First-principles data

LDA gives Fe7C3 (iron carbide) (Pnma, no. 62) a volume of 8.3 A^3/atom. When it is measured, the volume is 9.31 Å³/atom (diffraction). B3LYP gives ScSI (Pmmn) (remark: it relaxed far from the starting structure) a volume of 48.8 A^3/atom. r2SCANh gives Th3Si2 (thorium silicide) (P4/mbm, no. 127) a volume of 25.7 A^3/atom. Experimentally, it has a volume of 25.50 Å³/atom (diffraction). vdW-DF2 gives GdAs (gadolinium arsenide) (Fm-3m, no. 225) a volume of 27.8 A^3/atom. Measurements on GdAs (Fm-3m) find a volume of 25.08 Å³/atom (diffraction). rev-vdW-DF2 predicts that orthorhombic GeS2 has a volume of 25.6 A^3/atom. Experimentally, it has a volume of 24.82 Å³/atom (diffraction). rVV10 gives Mn2SiO4 (Pnma, no. 62) a volume of 11.9 A^3/atom. When Mn2SiO4 (Pnma) is measured, the volume is 11.61 Å³/atom (diffraction). rev-vdW-DF2 predicts that L21 Co2TiSn has a volume of 13.8 A^3/atom. Measurements on it find a volume of 14.02 Å³/atom (diffraction). B3LYP predicts that tetragonal FeTe has a volume of 51.5 A^3/atom. In the lab, FeTe (P63/mmc) shows a volume of 17.67 Å³/atom (diffraction). rVV10 predicts that LiSrAlF6 (LiSAF) has a volume of 12.9 A^3/atom. PBE+D3 gives Sr2SnS3F2 (Pnma, no. 62) a volume of 20.7 A^3/atom. Measurements on it find a volume of 20.79 Å³/atom (diffraction). HSE06+D3 gives LaPdBi (F-43m) a volume of 25.9 A^3/atom. revPBE+D3 gives matlockite-type BiOI a volume of 23.9 A^3/atom. In the lab, BiOI (P4/nmm) shows a volume of 24.16 Å³/atom (diffraction). PBEsol predicts that Ba2In2Se5 (barium indium selenide) (Pbca, no. 61) has a volume of 30.1 A^3/atom. Experiment gives Ba2In2Se5 (Pbca) a volume of 30.57 Å³/atom (diffraction). PBEsol gives SrGa2O4 (P21/c) a volume of 14.2 A^3/atom. When SrGa2O4 (P21/c) is measured, the volume is 14.42 Å³/atom (diffraction). PBEsol gives α-Cs3Sb2Cl9 (P321, no. 150) a volume of 32.7 A^3/atom. In experiments on it, the volume is 33.68 Å³/atom (diffraction). B3LYP predicts that D022 NbAl3 (I4/mmm) has a volume of 16.1 A^3/atom.